{"formula": "Hg5ZnS6", "sg": "P3m1", "case": "neutral S vacancy (site 2 of 6), 36-atom cell, from the pure elements", "xc": "BEEF-vdW", "remark": "doubtful: it includes the strain energy of another functional's geometry", "ΔEf [eV]": 0.58}
{"formula": "monoclinic ScO2", "sg": "C2/m", "case": "As_O defect (next to 4 Sc), 1-in-16 replacement", "xc": "B3LYP", "computed largest Eg near the Fermi energy [eV]": 2.035, "computed energy gap between occupied and unoccupied states [eV]": 2.035, "total spin moment per cell [μB]": 1, "largest atomic spin magnetic moment [μB]": 0.175}
{"formula": "monoclinic GaAuLa6", "sg": "C2/m", "case": "Ge_Ga defect, 1-in-4 replacement", "xc": "r²SCAN", "cell parameter a [Å]": 7.836, "b-axis lattice constant [Å]": 7.844, "c lattice constant [Å]": 8.952, "mean distance between the dopant and its 8 nearest neighbours [Å]": 3.233, "lattice volume change on a per-atom basis [%]": -0.128}
{"formula": "tetragonal Al2Ir3Mn", "sg": "P4/mmm", "case": "Ga_Al defect, 1-in-8 replacement", "xc": "v2-sregTM", "average DOS within approximately ±0.4 eV of the Fermi level [states/eV per atom]": 0.395, "total spin moment per cell [μB]": 0.056, "largest atomic spin magnetic moment [μB]": 3.554}
{"formula": "rhombohedral ScPO3", "sg": "R3m", "xc": "r²SCAN", "volume [Å3/atom]": 14.3}
{"formula": "AgSbS2", "sg": "Pnma", "case": "(010) surface, 9.6 Å film", "xc": "HSE", "computed minimum direct band gap [eV]": 2.406, "observed": "bulk AgSbS2 (miargyrite, monoclinic, Cc): band gap = 1.72 eV (powder, diffuse reflectance spectroscopy)"}
{"formula": "tetragonal ScGeTe", "sg": "P4/nmm", "case": "(1 0 0) slab, 17.2 Å thin film", "xc": "r²SCAN", "average DOS within approximately ±0.2 eV of the Fermi level [states/eV per atom]": 0.451}
{"formula": "tetragonal MnSi2", "sg": "I4/mmm", "xc": "r²SCAN", "bulk modulus K [GPa]": 204}
{"formula": "BaSr3Au8Al4Sn4", "sg": "I4mm", "xc": "r²SCAN", "ρ_calc [g/cm^3]": 9.065, "mean nearest-neighbor separation [Å]": 2.792, "mean nearest-neighbour (NN) distance of barium for a coordination number of 17 [Å]": 3.584, "mean nearest-neighbour (NN) distance of strontium for a coordination number of 17 [Å]": 3.557}
{"formula": "Au2CuIn", "sg": "I4/mmm", "case": "(100) surface, 8.3 Å film", "xc": "BEEF-vdW", "E_vac − EF [eV]": 4.53}
{"formula": "triclinic SnPb2SeTe2", "sg": "P1", "case": "V_Te⁰ defect (site 2 of 4), 24-atom simulation cell, with respect to the elemental phases", "xc": "SCAN+rVV10", "remark": "doubtful: it includes the strain energy of another functional's geometry", "ΔEf [eV]": 1.93}
{"formula": "hexagonal Pt6FeV2", "sg": "P-62m", "xc": "SevenNet-0 (machine-learned potential)", "remark": "not the ground state", "volume [Å3/atom]": 14.6}
{"formula": "triclinic NiCoSc10", "sg": "P-1", "xc": "OFR2", "remark": "doubtful: it includes the strain energy of another functional's geometry", "Sc5Co–Sc5Ni mixing energy (C2/m endmembers as reference) [meV atom⁻¹]": -0.662}
{"formula": "Sr2CaBN3", "sg": "P4/mmm", "case": "(110) surface, 13.0 Å film", "xc": "r2SCAN+SOC", "remark": "doubtful: it includes the strain energy of another functional's geometry", "γ_surf [J/m²]": 0.55}
{"formula": "orthorhombic WP", "case": "Ag_W defect, 1-in-16 replacement", "xc": "MACE-MPA-0 (machine-learned potential)", "substitution energy [eV]": 2.16}
{"formula": "cubic NiInGe", "sg": "F-43m", "case": "(1 1 0) slab, 6.3 Å thin film", "xc": "GGA-PBEsol", "γ_surf [J/m²]": 1.06}
{"formula": "orthorhombic Sr2OBr2", "sg": "Ibam", "case": "N_O defect, 1-in-6 replacement", "xc": "r²SCAN", "remark": "doubtful", "largest atomic spin magnetic moment [μB]": 0.799}
{"formula": "Sr2ZnAsBi", "sg": "Cmc21", "xc": "WC", "volume [Å3/atom]": 30.1}
{"formula": "Ca6Au5Cu", "sg": "C2/m", "case": "neutral Cu-on-Ca antisite (next to 6 Au and 2 Cu), 36-atom cell", "xc": "r²SCAN", "average DOS within approximately ±0.4 eV of the Fermi level [states/eV per atom]": 0.573}
{"formula": "tetragonal In4AuPd", "sg": "P4/mmm", "case": "B_i⁰ defect, 24-atom simulation cell, with respect to the elemental phases", "xc": "r²SCAN", "ΔEf [eV]": 2.82}
{"formula": "trigonal Zn3HgCd2Te6", "sg": "P31m", "xc": "MACE-MPA-0 (machine-learned potential)", "volume [Å3/atom]": 33.2}
{"formula": "orthorhombic CuTaGe", "sg": "Pnma", "case": "(0 0 1) slab, 3.7 Å thin film", "xc": "PET-OMAD-S (machine-learned potential)", "γ_surf [J/m²]": 1.93}
{"formula": "hexagonal IrMn2N", "sg": "P-6m2", "case": "(11-20) slab, 6.6 Å thin film", "xc": "r²SCAN", "remark": "doubtful: the cells may be in different spin or electronic states, so their differences needn't come from the stated change", "γ_surf [J/m²]": 1.33}
{"formula": "Hg4ZnSeTe4", "sg": "I-4", "case": "Cd substituting for Hg, 1 in 12", "xc": "PET-OMat-S (machine-learned potential)", "substitution energy [eV]": -0.64}